formula	space group	case	observed	method	computed energy band gap [eV]
orthorhombic CdSe₂Te₆Zn₇	Pmm2, #25	-	-	hybrid DFT (HSE06)	1.9
tetragonal Hf₂N₃Ti	I4/mmm, #139	-	-	DFT (r2SCAN)	0.0
CdZn4S5	R3m	-	CdZn4S5 (alloy, F-43m): band gap = 3.25 eV (film, 190 nm, optical absorption)	DFT-LDA	1.3
orthorhombic Ge₂TaTi	Pmmm, #47	-	-	HISS	0.0
tetragonal Hg₄MgSTe₄	I4̄m2, #119	biaxial ε_∥ = +0.75%, (001) plane	-	B3PW91	0.6
rhombohedral Ba₂PdSe	R3̄m, #166	-	-	WC	0.8
tetragonal F₂OSeY₂	P4mm, #99	-	-	hybrid DFT (HSE06)	2.3
orthorhombic AuF₂	Cmce, #64	uniaxial [001] strain of -2%	-	HSE06+D3(BJ)	0.0